Calculated properties

Fe4Pt3Cu2 (space group C2/m)
functional: BEEF-vdW
remark: doubtful: it includes the strain energy of another functional's geometry
enthalpy of formation: -0.1 eV/atom

β-CuCNS (space group P63mc)
functional: optB86b-vdW
calculated maximum bandgap in the neighbourhood of the Fermi energy: 2.133 eV
calculated gap between the highest occupied and lowest unoccupied levels: 2.133 eV
lab value: band gap 3.6 eV

Sn2Ge3SeTe4 (space group Cm), neutral vacant tellurium site (VTe) (site 1 of 4), vs. pure elements, 30 atoms/cell
functional: optPBE-vdW
remark: doubtful: it includes the strain energy of another functional's geometry
formation energy: 2.1 eV

NaAg2AsO4 (space group I-42m), (100) surface plane, d_slab = 9.9 Å
functional: r²SCAN+D3(BJ)-ATM
calculated E_gap: 0.9 eV

YInAl2N4 (space group I-4), neutral Y vacancy, 40-atom cell
functional: r²SCAN+rVV10
net magnetic moment of the simulation cell (spin only): 3 μ_B
largest local magnetic moment (spin contribution): 0.520 μ_B

PuCo2Si2 (space group Fmmm)
functional: HSE06
electronic DOS in a window of about ±0.4 eV centered on the Fermi energy: 0.264 states/eV per atom
largest local magnetic moment (spin contribution): 4.707 μ_B

Au3SnBi3 (space group R-3), (0001) surface plane, d_slab = 11.3 Å
functional: HSE06
electron work function: 4.4 eV

CoGaGe, slab model of the (110) surface, thickness ≈ 10 Å, indices referred to the ordered cell, Ni substituted for the outermost Co
functional: HSE06
electron work function: 4.7 eV

Pb4SSe2Te (space group C2/m), (001) surface, 7.1 Å film
functional: HSE06@PBE
remark: doubtful: the cell's symmetry or starting geometry may have kept it from a lower structure
E_vac − E_VBM: 5.5 eV

LaRu2Sb2, slab model of the (101) surface, thickness ≈ 8 Å, indices referred to the ordered cell, P substituted for the outermost Sb
functional: HSE06
electron work function: 4.4 eV

RuAgO4 (space group C2/c), manganese-for-ruthenium substitution (MnRu), 1 out of 4
functional: HSE06
electronic DOS in a window of about ±0.4 eV centered on the Fermi energy: 0.196 states/eV per atom

Co2Se3, (0001) film, about 10 Å thick, with Mn for the outermost Co
functional: PBEsol
degree of spin polarisation around E_F: 3.38 %

Ag3Pt2Cu3 (space group C2/m)
functional: r2SCAN
electronic DOS in a window of about ±0.4 eV centered on the Fermi energy: 0.328 states/eV per atom
Pt5Cu3–Ag5Cu3 mixing energy (R-3m endmembers as reference): 11.97 meV atom⁻¹

La3RhAg2In3 (space group P31m), neutral Ag vacancy, 27-atom cell, from the pure elements
functional: r²SCAN+SOC
remark: doubtful: it includes the strain energy of another functional's geometry
formation energy: 0.9 eV

NbRhAl2, (110) film, about 8 Å thick (on the ordered crystal's own axes)
functional: HISS
electron work function: 4.4 eV

Ti4NbNi3Ge4 (space group Pm), palladium-for-nickel substitution (PdNi) (3-fold site), 1 out of 6
functional: r2SCAN
electronic DOS in a window of about ±0.4 eV centered on the Fermi energy: 0.661 states/eV per atom